HSE gives a neutral Cd vacancy (site 1 of 8) in Cd8S3Se5 in P3m1 (48-atom cell) (remark: doubtful: a hybrid seldom loses a moment, so this one has probably kept a false state from its start) a computed widest gap near the Fermi level of 1.364 eV, a computed gap between filled and empty levels of 0.000 eV, a net spin moment of the cell of 0.010 μB and a largest spin moment on one atom of 0.080 μB.

GGA-PBEsol gives ordered YSc0.5In0.5N2 in Pmm2 a mean electron mass of 0.25 electron masses.

PET-OMAD-S (machine-learned potential) predicts that a Sr_La center (next to 3 As and 3 Se) in La8As4PSe3 in R-3m (site fraction 1/16) has a substitution energy of 0.00 eV.

HSE predicts that a neutral Cd_Mg center (site 1 of 2) in ordered Mg0.5Cd0.5Se0.75Te0.25 in Cm (32-atom supercell, elemental reference states) has a defect formation energy of 1.17 eV.

GGA-PBEsol gives Ba5O4 in I4/m a lowest optical phonon at the zone centre (negative if imaginary) of 72.81 cm⁻¹.

PBEsol+DMFT predicts that a neutral Vac_Fe center in Sr2RuFeO6 in C2/m (40 atoms per supercell) has a largest lasting moment of a d shell in the paramagnet of 4.307 μB and a largest instantaneous moment of a d shell of 4.394 μB.

r²SCAN gives the (10-10) surface of CoAl5 in P-3m1 (film 4.9 angstroms in thickness) (remark: doubtful) a spin polarisation near the Fermi level of -6.22 %.

GGA-PBEsol predicts that the (100) surface of Cs2HgSnTe4 in I-42m (film 13.5 angstroms in thickness) has a computed band gap of 0.93 eV.

DFT-LDA gives a Co_Mo center in A15 Mo3Al (4.17% Co substitution) a density of states within about 0.4 eV of the Fermi level of 0.549 states/eV per atom.

HSE gives a Sb_S center in Cu3VS3Se in R3m (site fraction 1/12) (remark: doubtful: it includes the strain energy of another functional's geometry) a substitution energy of 2.63 eV.

N12 gives the (101) surface of Hf4TaN4 in I4/m (11.4 Å film) (remark: doubtful: it includes the strain energy of another functional's geometry) a surface energy of 2.62 J/m².

r²SCAN gives ZnCN2 (zinc cyanamide) in R-3m a volume of 10.6 Å³ per atom. Experiment gives ZnCN2 (I-42d) a volume of 13.16 Å³/atom (293 K, diffraction).

GGA-PBEsol gives a neutral Ti-on-Te antisite (next to 3 Hf) in a sheet of Hf2TiSe2Te4 (27-atom cell) a density of states within about 0.4 eV of the Fermi level of 0.579 states/eV per atom.

MACE-MPA-0+D3(BJ) (machine-learned potential) gives the (110) surface of Sr2Zr3O8 in C2/m (film 11.2 angstroms in thickness) a surface energy of 1.12 J/m².

r²SCAN predicts that the (010) surface of Ga2V2O7 in C2/m (film 8.5 angstroms in thickness) has an ionization potential of 5.17 eV.

r2SCAN+SOC gives a neutral Si vacancy (site 1 of 3) in W2GeSi3 in P21/m (24-atom cell) a density of states within about 0.4 eV of the Fermi level of 0.326 states/eV per atom.

mBEEF predicts that Sr3HfAl2O9 in P-3m1 (remark: doubtful: it includes the strain energy of another functional's geometry) has an energy of formation of -3.12 eV per atom.

HSE gives a Ga_Al center (site 8 of 15) in Co4Al13 in Pnnm (site fraction 1/78) a density of states within about 0.4 eV of the Fermi level of 0.230 states/eV per atom.

r²SCAN gives a neutral Pt vacancy (site 1 of 3) in La2Pt4Al3Sn in P-4m2 (30-atom cell) a density of states within about 0.4 eV of the Fermi level of 0.507 states/eV per atom.

EAM (force field) gives TiW8 in I4/mmm (remark: without LO-TO splitting) a top optical phonon of 284 cm⁻¹.

HSE predicts that Ca2CrN3 in P-1 has a lattice constant a of 5.541 Å, a lattice constant b of 5.689 Å, a lattice constant c of 6.290 Å, a density of 3.563 g/cm³, a mean distance to the nearest neighbour of 1.957 Å and a shortest distance between two atoms of 1.671 Å. Experimentally, it has a = 5.556, b = 5.72, c = 6.328 Å (single crystal, 173 K, single-crystal X-ray diffraction, on the paper's own axes).

DFT-LDA predicts that the (10-10) surface of kotulskite (palladium monotelluride) (film 14.4 angstroms in thickness) (remark: doubtful: it includes the strain energy of another functional's geometry) has a surface energy of 0.69 J/m².

rVV10 gives a sheet of TlGeF2Br in P21/m (1 layer) a mean distance to the nearest neighbour of 2.242 Å, a height between the outermost atoms of 5.520 Å, a lattice constant a of 5.629 Å and a lattice constant b of 5.682 Å.

sX-LDA gives Li2O in P42/mnm a computed band gap of 4.88 eV. In experiments on Li2O (Fm-3m), the band gap is 8.0 eV (single crystal).